Simulation summary

Ba2IrZnO6 [Fm-3m], +1% biaxial strain in the (001) plane by DFT-r2SCAN (remark: not the ground state; without LO-TO splitting) → highest optical phonon frequency at Γ 727 cm⁻¹
monoclinic zinc molybdate, (100) plane strained biaxially by -3% by DFT-HSE06 (remark: without LO-TO splitting) → highest optical phonon frequency at Γ 924 cm⁻¹; vs experimental value: unstrained ZnMoO4 (P2/c): highest zone-centre phonon = 878 cm⁻¹ (powder, FT-Raman)
ZnHfF6 [Fm-3m, cubic] by DFT-PBEsol (remark: without LO-TO splitting) → highest optical phonon frequency at Γ 668 cm⁻¹
PtTe [P63/mmc] by DFT-HSE06 (remark: without LO-TO splitting) → highest optical phonon frequency at Γ 151 cm⁻¹; vs experimental value: PtTe (R-3m): highest zone-centre phonon = 185.1 cm⁻¹ (film, Raman)
MgTe (magnesium telluride) [P42/mnm, tetragonal], at p = 0.5 GPa by DFT (LDA) (remark: without LO-TO splitting) → highest optical phonon frequency at Γ 283 cm⁻¹
NiAs-type scandium monotelluride, under biaxial strain of +2% in the (11-20) plane, other dimensions fixed by DFT-r2SCAN (remark: without LO-TO splitting) → highest optical phonon frequency at Γ 194 cm⁻¹
Sc3InAl2N6 [P-3m1, trigonal] by DFT-PBEsol (remark: without LO-TO splitting) → highest optical phonon frequency at Γ 714 cm⁻¹
Pb3MgS2Se2 [R3m, rhombohedral] by DFT-r2SCAN (remark: without LO-TO splitting) → highest optical phonon frequency at Γ 266 cm⁻¹
MgZnRb2F6 [Fm-3m, cubic] by DFT-r2SCAN (remark: without LO-TO splitting) → highest optical phonon frequency at Γ 482 cm⁻¹
Ni2B (dinickel boride) [P63/mmc, hexagonal] by PET-OMat-S (machine-learned potential) (remark: without LO-TO splitting) → highest optical phonon frequency at Γ 661 cm⁻¹
Zn5SSe2Te2 [R3m] by DFT-r2SCAN (remark: without LO-TO splitting) → highest optical phonon frequency at Γ 221 cm⁻¹
BaNbP2O8 [C2/m, monoclinic], +2.25% [100] uniaxial strain by DFT-r2SCAN (remark: without LO-TO splitting) → highest optical phonon frequency at Γ 1184 cm⁻¹
Zr3PdAl3Ge2 [P-62m, hexagonal] by DFT-PBEsol (remark: without LO-TO splitting) → highest optical phonon frequency at Γ 347 cm⁻¹
Ag2CdGeS4 [I-4, tetragonal] by DFT (LDA) (remark: without LO-TO splitting) → highest optical phonon frequency at Γ 361 cm⁻¹
MgAgGaTe3 [Cm, monoclinic] by PET-OMat-S (machine-learned potential) (remark: without LO-TO splitting) → highest optical phonon frequency at Γ 250 cm⁻¹
Li2GeMoN4 [I-4], +2% biaxial strain in the (001) plane by PET-OMAD-S (machine-learned potential) (remark: without LO-TO splitting) → highest optical phonon frequency at Γ 904 cm⁻¹
AlPbP [P3m1, trigonal] by PET-OMat-S (machine-learned potential) (remark: without LO-TO splitting) → highest optical phonon frequency at Γ 441 cm⁻¹
Li2ZnSnSTe3 [Cm, monoclinic] by DFT-PBEsol (remark: without LO-TO splitting) → highest optical phonon frequency at Γ 396 cm⁻¹
CsLaHgBr6 [P312], at 1 GPa by DFT-r2SCAN (remark: without LO-TO splitting) → highest optical phonon frequency at Γ 171 cm⁻¹
YInSc2Te2 [P4mm, tetragonal], (001) plane strained biaxially by +0.8% by PET-OMat-S (machine-learned potential) (remark: without LO-TO splitting) → highest optical phonon frequency at Γ 240 cm⁻¹
Ca2CuGa [Fm-3m] by PBEsol+D3 (remark: without LO-TO splitting) → highest optical phonon frequency at Γ 209 cm⁻¹
CdSe [R3m], -3% uniaxial strain along [1-100] by Stillinger-Weber (force field) (remark: without LO-TO splitting) → highest optical phonon frequency at Γ 264 cm⁻¹
YSc2AlN4 [R3m, rhombohedral] by DFT-PBEsol (remark: without LO-TO splitting) → highest optical phonon frequency at Γ 664 cm⁻¹
PtCu3 [Cmmm, orthorhombic] by DFT-r2SCAN (remark: without LO-TO splitting) → highest optical phonon frequency at Γ 257 cm⁻¹